DFT results

1. MgScTiCSn in Pmmm, #47: HSE03 bulk modulus 113 GPa
2. MgZr2Rh3 in P4/mmm, #123: DFT (PBEsol) density of states within about 0.2 eV of the Fermi level 0.600 states/eV per atom, shear modulus (Hill average) 46.22 GPa, Young's modulus (Hill average) 125.4 GPa, elastic constant C11 185.6 GPa, elastic constant C12 151.7 GPa, elastic constant C13 102.4 GPa
3. Cr2Rh in Fd-3m: rev-vdW-DF2 (remark: without LO-TO splitting) highest zone-center phonon 282 cm-1
4. MgZn3Se2Te2 in P3m1, #156, external pressure of 4 GPa: DFT (PBEsol) theoretical smallest direct gap 0.805 eV
5. InGaPAs in Pmm2, #25: HSE06 hybrid DFT (remark: without LO-TO splitting) highest zone-center phonon 347 cm-1
6. Lu2AlSi2 in Immm, #71: DFT (PBEsol) (remark: without LO-TO splitting) highest zone-center phonon 402 cm-1
7. half-Heusler TaIrGe, (110) plane strained biaxially by +1%: r2SCAN meta-GGA static dielectric constant 24
8. Ba4Hf3O10 in I4/mmm, #139, external pressure of 8 GPa: HSE06 hybrid DFT theoretical smallest direct gap 5.316 eV
9. TiVGe in P-62m, #189: DFT (PBEsol) magnetic moment 0.2 μB/atom
10. Hf2SiC in P63/mmc, #194, lattice fixed to that of Hf2SiN: BEEF-vdW lowest optical phonon at the zone centre (negative if imaginary) 68.37 cm⁻¹
11. SrGeP2O8 in C2/m, -0.5% uniaxial strain along [010]: DFT (PBEsol) energy relative to the unstrained cell 0.210 meV/atom, uniaxial stress, positive in tension -1.105 GPa
12. delafossite silver aluminate in R-3m, #166: r2SCAN meta-GGA (remark: without LO-TO splitting) highest zone-center phonon 713 cm-1 [expt.: highest zone-centre phonon = 711 cm⁻¹ (3-layer polytype, powder, Raman)]
13. Mg2Zn3Se4Te in Imm2, #44: SevenNet-0 (machine-learned potential) lowest optical phonon at the zone centre (negative if imaginary) 36.42 cm⁻¹
14. CaIr2SiGe in I4mm, #107: HSE06 hybrid DFT lowest optical phonon at the zone centre (negative if imaginary) 127.3 cm⁻¹
15. HfIr2Ga in I4/mmm, -0.8% biaxial strain in the (001) plane: DFT (PBEsol) (remark: without LO-TO splitting) highest zone-center phonon 203 cm-1
16. Pb2Cd2S3Se in R-3m, #166: r2SCAN meta-GGA hole mass (harmonic mean over directions) 0.452 m_e